First-principles data

crystal & space group & case & theory & remark & result & experiment \\
\hline
L12 TiIr3 & Pm-3m & V substituting for Ir, 1 in 24 & vdW-DF2 & doubtful: it includes the strain energy of another functional's geometry & substitution energy 0.1 eV & - \\
Al$_4$P$_3$As & No. 38 & neutral P$_{\mathrm{Al}}$ (site 1 of 5), 32 atoms per supercell & HSE & - & computed widest gap near the Fermi level 0.953 eV; computed gap between filled and empty levels 0.148 eV & - \\
Ti3Fe & Cmcm & neutral Ti vacancy (14-fold site), 24-atom cell, Fe-rich & r²SCAN & - & formation energy 2.7 eV & - \\
Hf$_2$Pd$_3$Ag & No. 99 & neutral V$_{\mathrm{Ag}}$, supercell size: 24 atoms, reference: pure elements & r2SCAN+SOC & doubtful: it includes the strain energy of another functional's geometry & formation energy 1.6 eV & - \\
SrBi$_2$O$_4$ & No. 166 & Pb$_{\mathrm{Bi}}$, 1/8 substitution & r2SCAN+D3(BJ) & - & net spin moment of the cell 1 μB; largest spin moment on one atom 0.145 μB & - \\
ZrTe & P-6m2 & - & GGA-PBEsol & - & volume 23 Å³/atom & volume = 23.68 Å³/atom (diffraction) \\
Ca$_2$HfPbO$_6$(010) & No. 14 & 8.7 Å thick film & GGA-PBEsol & - & surface energy 1.2 J/m2 & - \\
silver aluminium oxide (AgAlO$_2$) & No. 33 & Ir$_{\mathrm{Ag}}$, 1/8 substitution & vdW-DF & doubtful: it includes the strain energy of another functional's geometry & substitution energy 2.9 eV & - \\
MgVO$_3$ & No. 63 & - & HSE & - & computed widest gap near the Fermi level 4.037 eV; computed gap between filled and empty levels 4.037 eV; largest spin moment on one atom 0.784 μB & - \\
La$_2$Cd$_2$PSbO$_2$ & No. 99 & Si$_{\mathrm{Sb}}$, 1/4 substitution & HSE & - & computed widest gap near the Fermi level 1.253 eV; computed gap between filled and empty levels 0.000 eV & - \\
In$_2$Ga$_3$Sb$_5$(100) & No. 119 & 4.4 Å thick film & PBEsol+D3 & - & electron affinity 3.8 eV & - \\
W$_2$V$_2$S$_5$Te$_3$ & No. 156 & Sb$_{\mathrm{W}}$ (next to 6 Te), 1/6 substitution & rVV10 & - & density of states within about 0.4 eV of the Fermi level 0.506 states/eV per atom; spin polarisation near the Fermi level -16.91 %; net spin moment of the cell 4.694 μB; largest spin moment on one atom 0.806 μB & - \\
LiBaAlF$_6$(11-20) & No. 149 & 7.7 Å thick film & SCAN+rVV10 & - & ionization potential 8.0 eV & - \\
TiCo$_2$Al$_3$ & No. 123 & neutral Ti$_{\mathrm{Co}}$, supercell size: 24 atoms, reference: pure elements & SevenNet-l3i5 (machine-learned potential) & - & formation energy 1.7 eV & - \\
La$_8$Pt$_2$Se$_2$TeS$_3$ & No. 12 & - & GGA-PBEsol & - & formation energy -1.7 eV/atom & - \\
CsCdZn3As3 & Pmm2 & neutral Zn interstitial, 32-atom cell & GGA-PBEsol & doubtful & net spin moment of the cell 0.289 μB; largest spin moment on one atom 0.065 μB & - \\
LaAg$_2$Zn$_{10}$ & No. 2 & neutral Ag$_{\mathrm{Zn}}$ (next to 2 Ag, 1 La and 11 Zn), 26 atoms per supercell & r²SCAN & - & density of states within about 0.4 eV of the Fermi level 0.372 states/eV per atom & - \\
NaCa$_3$Bi$_2$H(100) & No. 71 & 11.5 Å thick film & GGA-PBEsol & - & surface energy 0.9 J/m2 & - \\
MgSc$_2$N & No. 194 & - & v2-sregTM & - & density of states within about 0.2 eV of the Fermi level 0.965 states/eV per atom & - \\
Mg2LaNi9 & R-3m & neutral Ni vacancy (site 1 of 3), 36-atom cell & r²SCAN & - & density of states within about 0.4 eV of the Fermi level 0.888 states/eV per atom; spin polarisation near the Fermi level -44.70 %; net spin moment of the cell 9.268 μB; largest spin moment on one atom 0.522 μB & - \\
BaPdZnAl(11-20) & No. 160 & 8.7 Å thick film & DFT-LDA & doubtful: it includes the strain energy of another functional's geometry & surface energy 1.0 J/m2 & - \\
CaFe$_2$Al$_3$ & No. 63 & neutral Al$_{\mathrm{Fe}}$, supercell size: 24 atoms, reference: pure elements & WC & doubtful: it includes the strain energy of another functional's geometry & formation energy -0.2 eV & - \\
Pb2HgO2Cl2 & C2/m & (110) surface, 11.0 Å film & HSE03 & - & ionization potential 6.7 eV & - \\
Co4Zn & I4/m & (110) surface, 11.8 Å film & EV93 & - & density of states within about 0.2 eV of the Fermi level 1.136 states/eV per atom; spin polarisation near the Fermi level -70.14 %; largest spin moment on one atom 1.896 μB & - \\